DFT results

Crystal & Symmetry & Case & Theory & Remark & Computed smallest direct gap [eV] & experiment \\
\hline
AgRbO & I4/mmm & ε$_{biax}$ = -0.5% in the (100) plane & PBE0@PBE & - & 3.708 & - \\
hexagonal LiO & - & uniaxial strain ε = +0.5% along [11$\bar{2}$0] & GW (G0W0@PBE) & - & 5.319 & unstrained LiO (P63/mmc): optical gap 3.0 eV (powder, 295 K, UV/Vis diffuse reflectance) \\
MoTe$_2$ & - & nanosheet & r2SCAN & - & 1.123 & - \\
Si$_2$C$_3$ & I$\bar{4}$m2 & uniaxial strain ε = +1.2% along [001] & HSE06 & - & 2.614 & - \\
MgLa2TiO6 & P21/c & -3% biaxial strain in the (001) plane & PBE & - & 3.271 & - \\
In$_2$CdSe$_4$ & I$\bar{4}$2m & ε$_{biax}$ = -2.4% in the (001) plane & HSE06@PBE & - & 1.494 & unstrained In2CdSe4 (pseudocubic, P-42m): smallest direct gap 1.72 eV (300 K, optical) \\
ZnCd$_4$S$_3$Se$_2$ & R3m & under biaxial strain of +2.4% in the (0001) plane, other dimensions fixed & PBEsol & - & 0.521 & - \\
ZrHfSi$_2$O$_8$ & P2 & - & r²SCAN0 & - & 6.863 & - \\
GeBi$_2$Te$_4$ & - & nanosheet & GLLB-SC & - & 1.866 & - \\
wurtzite InN & - & - & rSCAN & doubtful: the gap is so narrow that the bands may be crossed or inverted & 0.082 & band gap 0.7 eV (photoluminescence) \\
MgH$_2$TeO$_5$ & C2/c & - & HSE03 & - & 3.994 & - \\
SiSn & P6$_3$mc & - & HSE06 & - & 0.690 & - \\
Al$_2$GaInO$_6$ & Cm & ε$_{biax}$ = +3% in the (100) plane & PBE+D4 & - & 2.322 & - \\
PbCl$_2$ & P4$_2$/mnm & constrained to the PbBr$_2$ lattice & PBE0@PBE & - & 4.965 & unstrained PbCl2 (orthorhombic, Pnma): band gap 4.86 eV (5 K, from n=1 and n=2 excitons, assumed hydrogenic, exciton series) \\
Nb$_2$TaK$_3$O$_9$ & P4mm & ε = +3% along [110], all other strain components zero & HSE06@PBE & - & 4.002 & - \\
SnSi$_3$O$_8$ & Immm & - & HSE06@PBE & - & 5.583 & - \\
fluorite-type SrCl$_2$ & Fm$\bar{3}$m & - & GW (G0W0@PBE) & - & 7.832 & band gap 7.5 eV (Cl K and L2) \\
Zn$_2$CdTe$_3$ & Cm & ordering with Cm symmetry, 39% of pairs unlike & HSE06@PBE & - & 1.618 & - \\
I-AuBr & - & ε$_{biax}$ = +1.5% in the (001) plane & optB88-vdW & - & 1.649 & - \\
HfSiO$_4$ & Cmmm & - & GW (G0W0@PBE) & - & 3.669 & - \\
Mo$_4$Se$_5$S$_3$ & Cm & uniaxial strain ε = +1% along [010] & GFN1-xTB (tight binding) & - & 1.243 & - \\
Mg3Zn5S4Se4 & Pm & -1.5% uniaxial strain along [010] & HSE06@PBE & - & 2.879 & - \\
InAgRbCsCl$_6$ & F$\bar{4}$3m & - & HSE06@PBE & - & 2.244 & - \\
β-Si$_3$N$_4$ & - & - & mBJ & - & 5.857 & Si3N4 (γ, spinel, Fd-3m): band gap 5.05 eV (direct) \\